PBE+D3(BJ) predicts that vanadium(IV) selenide (P-3m1) (remark: not the ground state) has a magnetic moment of 0.1 Bohr magnetons per atom.
PET-OMat-S+D3(BJ) (machine-learned potential) predicts that B4SbP3 (P-43m) has a largest normal-mode wavenumber at the simulation cell's Brillouin-zone center of 785.9 cm⁻¹ and a ΔH_mix relative to BP (F-43m) and BSb (F-43m) of 120.6 meV/atom.
PBE+D3(BJ) gives Ga3SeS2 (C2/m) an electron effective mass m* of 0.16 mₑ.
PBE predicts that a neutral B vacancy (site 3 of 12) in GaB6As (C2) (32-atom cell, from the pure elements) has an E_f of 2.0 eV.
PET-OMAD-S (machine-learned potential) gives Y substituting for La in fcc La (Fm-3m) (1 in 27) a substitutional energy of 0.1 eV.
PBE gives a nanosheet of ordered W0.5Mo0.5S2 (Pmmn) (2 layers) a calculated VBM–CBM gap of 1.3 eV. When W0.5Mo0.5S2 (alloy, P63/mmc) is measured, the optical gap is 1.87 eV (1 layer, reflectance contrast at room temperature).
PBE predicts that a Zr-for-Nb substitution in TiNbAlC (P-3m1) (25% Zr) has a near-Fermi-level density of states (DOS, window half-width ≈ 0.4 eV) of 0.363 states/eV per atom.
PBE gives the (10-10) surface of ZrTi (P-3m1) (7.9 Å film) an electron work function of 3.8 eV.
LDA gives the (100) surface of NbWO4 (Cmmm) (14.0 Å film) (remark: doubtful: it includes the strain energy of another functional's geometry) a surface energy of 1.8 J m⁻².
r2SCAN predicts that a Cl-for-O substitution in ferroelectric LN (1 in 24) has a calculated largest Eg near the Fermi energy of 3.356 eV and a calculated E_LUMO − E_HOMO of 0.085 eV. Measurements on undoped LiNbO3 (trigonal, R3c) find a band gap of 4.0 eV.
HSEsol predicts that Te substituting for Br (next to 1 Cr and 2 Cu) in CuCrBr4 (P2/m) (1 in 16) has a total magnetization of the cell of 11 Bohr magnetons and a largest local magnetic moment (spin contribution) of 3.131 Bohr magnetons.
GLLB-SC gives wurtzite cadmium(II) telluride (P63mc) a calculated direct band gap of 1.502 eV. Experimentally, CdTe (P63mc) has a band gap of 1.47 eV (film, UV-Vis absorption).
PBE+D3(BJ) gives an As-for-S substitution (site 2 of 3) in Na2Sr2CS (P-6) (1 in 6) (remark: doubtful) a total magnetization of the cell of 1 Bohr magnetons.
rev-vdW-DF2 gives a nanosheet of ordered Zr0.5Ti0.5Se2 a calculated E_LUMO − E_HOMO of 0.000 eV.
PBEsol predicts that a Hg-for-Al substitution (4-fold site) in olivine-type magnesium thioaluminate (1 in 8) has a unit-cell parameter a of 12.55 angstrom, a lattice constant b of 7.101 angstrom, a lattice parameter c of 6.009 angstrom, an average of the 4 shortest interatomic distances from the doping site of 2.491 angstrom and a relative change in volume per atom of 0.955 %.
LDA predicts that a sheet of 1T-CrTe2 (P-3m1) (2 layers) has a magnetic moment of 0.8 Bohr magnetons per atom.
vdW-DF-cx predicts that a MoCr2Si6(001) slab (C222) (12.9 Å film) (remark: doubtful) has an electron work function of 4.4 eV.
SevenNet-l3i5 (machine-learned potential) gives the (100) surface of Pd2TeSe3 (P21) (18.2 Å film) a surface energy of 0.2 J m⁻².
PW91 predicts that a CuPt-ordered Ga0.5Al0.5As(11-20) slab (6.0 Å film) has a CBM depth below vacuum of 4.8 eV.
SCAN gives a neutral O vacancy (next to 2 Sn) in Ba2ZrSnO6 (P4/mmm) (30-atom cell, from the pure elements) (remark: doubtful: it includes the strain energy of another functional's geometry) an E_f of 5.1 eV.
PBE+D3(BJ) predicts that a neutral Pt vacancy in 1T-platinum(IV) selenide (under -2% of biaxial strain in the (0001) plane, 27-atom cell, Se-rich) has an E_f of 1.1 eV.
r2SCAN gives a Co3Al8(100) slab (C2/m) (12.1 Å film) a calculated VBM–CBM gap of 0.0 eV.
PBEsol predicts that the (111) surface of Cu2O (Pn-3m) (4.9 Å film) has a surface energy of 0.9 J m⁻².
PBE gives a neutral Ge vacancy in Zr3Ge3N8 (R3) (28-atom cell) a largest local magnetic moment (spin contribution) of 0.465 Bohr magnetons.